Simulation summary

Formula & Symmetry & expt. & Functional & Calculated smallest valence-to-conduction band gap at the same k-point [eV] \\
\hline
AlSc$_3$N$_4$ & Cmmm & - & GW (G₀W₀@PBE) & 1.075 \\
TaYO$_4$ & P$\bar{4}$m2 & TaYO4 (C2/c): band gap 5.0 eV (transmittance) & rev-vdW-DF2 & 2.784 \\